Crystal  Symmetry  System  Theory  Remark  Result  experimental value
CuPd5Se8  C2/m  -  DFT (r2SCAN)  -  K_0 78 GPa  -
niobium pentoxide (Nb₂O₅)  Cmcm  -  hybrid DFT (HSE06)  -  theoretical smallest direct band-gap energy E_g,dir 4.23 eV; bandgap calculated with spin–orbit coupling (SOC) 4.19 eV; density 4.50 g/cm³; formation energy with respect to competing phases 54 meV/atom  Nb2O5 (U3O8 type): band gap 3.3 eV; Nb2O5 (orthorhombic, Pbam): band gap 3.5 eV; Nb2O5 (phase not stated): density 4.47 g/cm³ (theoretical (fully dense))
Sr2Ga2GeO7  P-421m  -  r2SCAN+rVV10  -  formation energy per atom -2.5 eV atom⁻¹  -
indium nitride (InN)  -  -  DFT (r2SCAN)  -  density 6.86 g/cm³; E_coh per atom 3.69 eV atom⁻¹  density 6.89 g/cm³ (298 K, Archimedean displacement), cohesive energy 3.86 eV per atom (heats of formation)
Cu2HgSiSe3S  Cm  -  DFT (r2SCAN)  -  donor level depth E_C − E_D (hydrogenic model) 5.6 meV; hydrogenic donor radius 83.0 angstrom; total (electronic + ionic) dielectric constant ε_0 for screening of a point charge 15.4  -
Heusler Co₂ZnGe  -  -  r2SCAN+rVV10  -  magnetization M 0.0 Bohr magnetons per atom  -
EuGdPd₂P₂ (101̄4) surface  P6₃/mmc  -  DFT (r2SCAN)  -  vacuum work function 3.7 eV  -
Rh₃CuZn₄  I4/mmm  -  DFT (r2SCAN)  -  density 10.05 g/cm³; formation energy with respect to competing phases -2 meV/atom; E_coh per atom 3.68 eV atom⁻¹; DOS at the Fermi level 0.25 per eV per atom  -
Ba₂₄Sn₇RuO₄₀ (100) surface  C2  -  DFT (r2SCAN)  -  surface energy γ 0.7 J/m²  -
La₃AlCl₃  Pm3̄m  -  r2SCAN+rVV10  -  magnetization M 0.0 Bohr magnetons per atom  -
Hf₄GaN₂ (131) surface  Cmcm  -  DFT (r2SCAN)  -  surface energy γ 2.0 J/m²  -
PdSeS  P212121  neutral Pd vacancy, Pd-rich  r2SCAN+rVV10  -  defect formation energy 1.4 eV  -
elpasolite Cs₂NaSmF₆  -  -  hybrid DFT (HSE06)  4f levels left out  theoretical smallest direct band-gap energy E_g,dir 9.10 eV  -
Mg₄CdTe₅  P3m1  -  G₀W₀@r2SCAN (with r2SCAN's spin-orbit coupling added)  -  theoretical E_g^dir (G0W0+SOC) 2.74 eV; theoretical E_g,dir − E_g (G0W0+SOC) 0.00 eV  -
InGeSe  R-3m  (0001) surface  r2SCAN+rVV10  -  depth of the conduction band minimum below the vacuum level in semilocal DFT 4.83 eV; VBM depth below vacuum (semi-local functional) 5.23 eV  -
BiAl₃₁N₃₂  P4̄3m  -  DFT (r2SCAN)  -  density 3.63 g/cm³; formation energy with respect to competing phases 95 meV/atom; E_coh per atom 5.66 eV atom⁻¹  -
HgCd₂Se₂S  Cmc2₁  -  a search for surface states (r2SCAN+rVV10)  may differ on a face or cut of like energy  theoretical extent of unoccupied surface states into the band gap 0.00 eV; theoretical band gap narrowing due to occupied surface states 0.00 eV; theoretical portion of the bandgap spanned by surface states 0.00 eV  -
Nd₃TlN (210) surface  Pm3̄m  -  DFT (r2SCAN)  -  vacuum work function 2.8 eV  -
TlAlTe2  I4/mcm  -  hybrid DFT (HSE06)  -  theoretical smallest direct band-gap energy E_g,dir 1.10 eV; bandgap calculated with spin–orbit coupling (SOC) 0.87 eV  -
DyRhBi  P-62m  (10-10) surface  DFT (r2SCAN)  -  surface energy γ 1.0 J/m²  -
Ca₂AgAu₂ (013) surface  Immm  -  DFT (r2SCAN)  -  surface energy γ 0.8 J/m²  -
scandium antimonide (ScSb)  Pm3̄m  -  r2SCAN+rVV10  -  V/N 23 Å^3/atom  ScSb (Fm-3m): volume 24.87 Å³/atom (diffraction)
AlSiTe  R-3m  -  r2SCAN+rVV10  -  theoretical smallest direct band-gap energy E_g,dir 1.57 eV  -
YSc₇In₂₄S₄₈  R3  -  r2SCANh  -  formation energy per atom -1.1 eV atom⁻¹  -